Simulation summary

Calculations on CaH2 [Fm-3m] with DFT-r2SCAN yield a relative energy of the rutile form of 98 meV per atom.

With DFT-r2SCAN, we obtain for CrCs2F6 [I4/mmm] (remark: the magnetic order is undecided) a largest atomic moment of 1.60 μB, a magnetisation of 0.13 T and a lead of parallel spins over the best other order of 0.0 meV per magnetic atom.

Calculations on MnAg2SiSe4 [Pc] with DFT-HSE06 yield a calculated band gap of 2.24 eV.

Calculations on SrB2O4 [Pbcn] with derived from the RPA on formation and cohesion (on r²SCAN's orbitals) yield a formation energy per O atom by the RPA of -5.17 eV.

With DFT-r2SCAN, we obtain for the (11-20) surface of ZrNb7 [R-3m] a surface energy of 2.08 J/m².

With DFT-r2SCAN, we obtain for TiNiP [Pnma] a shear modulus of 106 GPa and a Young's modulus of 271 GPa.

Calculations on monoclinic BaSi2O5 with DFT-HSE06 yield a calculated least direct gap of 6.57 eV.

Calculations on InNaK2Sb2 [Cmce] with r²SCAN+rVV10 yield a net magnetic moment of 0.00 μB per atom.

With DFT-r2SCAN, we obtain for the (110) SnIn2S surface [I-42d] an ionization potential of 4.75 eV.

With DFT-r2SCAN, we obtain for Zn3(BO3)2 [C2/c] a formation energy of -2.08 eV per atom.

With DFT-r2SCAN, we obtain for TaTiGaO6 [P42nm] a calculated band gap of 2.31 eV.

Calculations on GaRuO4 [P21/c] with DFT-r2SCAN yield a calculated least direct gap of 0.50 eV and a calculated band gap with spin-orbit coupling of 0.47 eV.

Calculations on KNOF2 [Pnma] with DFT-HSE06 yield a calculated band gap of 5.11 eV.

Calculations on Ca7CuPt2O12 [C2] with r²SCAN+rVV10 yield a volume of 12.4 Å³ per atom. As measured, it has a volume of 12.37 Å³/atom (diffraction).

Calculations on YNa3Br6 [P21/c] with DFT-r2SCAN yield a net magnetic moment of 0.00 μB per atom.

With r²SCAN+rVV10, we obtain for the (110) surface of AgCd2InSe4 [I-42m] a surface energy of 0.47 J/m².